According to HSE06, H4ScNF4 (I4/mcm, no. 140) (at 2 GPa) has a calculated band gap of 8.30 eV.

According to LDA, ordered InSe0.5S0.5 (P3m1, no. 156) (at 4.5 GPa) has a hole mass (harmonic mean over directions) of 0.283 m_e.

According to PET-OMAD-S (machine-learned potential), Sr2ScVO6 (P4/mmm, no. 123) has a shear modulus (Hill average) of 91.63 GPa, a Young's modulus (Hill average) of 229.8 GPa, an elastic constant C11 of 303.8 GPa, an elastic constant C12 of 87.98 GPa, an elastic constant C13 of 74.52 GPa and an elastic constant C33 of 319.1 GPa.

At the r²SCAN level, Ba2ZrNbO6 (Fm-3m, no. 225) shows a density of states within about 0.2 eV of the Fermi level of 0.220 states/eV per atom and an energy relative to the P4/mmm structure of -1.76 meV/atom.

At the PBE+D3 level, ordered In0.75Ga0.25Se (P3m1, no. 156) (remark: doubtful: it includes the strain energy of another functional's geometry) shows an energy of formation of -0.54 eV/atom.

According to BLYP, TiS (P63mc) (remark: doubtful: it includes the strain energy of another functional's geometry) has an energy relative to the R-3m structure of 218.0 meV/atom.

According to PBE+D3, AlBNP (P-6m2) has a calculated smallest direct gap of 0.561 eV.

According to PBEsol, ordered AlP0.5As0.5 (R3m, no. 160) (on the lattice of Ga2PAs) has a bulk modulus of 84 GPa.

According to PBEsol, ordered PbSn4Se2.5Te2.5 (Cm, no. 8) (-0.8% biaxial strain in the (001) plane) has a volume of 28.9 Å³/atom.

At the rSCAN level, W2ZrS6 (P3m1) (remark: doubtful) shows a density of states within about 0.2 eV of the Fermi level of 0.121 states/eV per atom.

At the Stillinger-Weber (force field) level, ordered Cd0.5Zn0.5S (P3m1, no. 156) (+3% biaxial strain in the (10-10) plane, other dimensions held) shows an energy relative to the unstrained cell of 20.13 meV/atom and a mean in-plane stress, positive in tension of 4.448 GPa.

At the LDA level, BiVS4 (P2/m) (+1.5% uniaxial strain along [010], other dimensions held) shows a net moment of 0.00 μB/atom.

At the rigid-ion Morse (force field) level, ordered Ba0.5Ca0.5SnO3 (P4/mmm, no. 123) (remark: without LO-TO splitting) shows a top optical phonon of 800 cm-1.

According to HSE06, ordered Hf0.5Zr0.5O2 (Cmmm, no. 65) (+0.5% biaxial strain in the (001) plane) has a calculated smallest direct gap of 5.177 eV.

As measured, unstrained K3TaO8 (I-42m) has a highest zone-centre phonon of 833 cm⁻¹ (powder, room-temperature Raman). According to r²SCAN, K3TaO8 (I-42m) (+1.5% biaxial strain in the (001) plane) (remark: without LO-TO splitting) has a top optical phonon of 901 cm-1.

At the GFN1-xTB (tight binding) level, SnGe (F-43m) (at 3 GPa) (remark: without LO-TO splitting) shows a top optical phonon of 245 cm-1.